Calculated properties

1. SnCdZn2O4 (space group Pm): DFT (PBE) enthalpy of formation -1.18 eV atom⁻¹
2. Ga2AlP3 (space group C222), (010) plane strained biaxially by +1.5%: PBE0@PBE calculated band gap Eg 2.75 eV
3. cubic PbTiO3 (space group Pm-3m), optimization started from an orthorhombic Pmmm cell: DFT (r2SCAN) cell volume per atom 12.2 Å3/atom; vs expt.: PbTiO3 (P4mm): volume 12.63 Å³/atom (diffraction)
4. Cd4ZnO5 (space group R-3m): DFT-LDA (remark: doubtful) DOS near EF (about ±0.2 eV) 0.033 states/eV per atom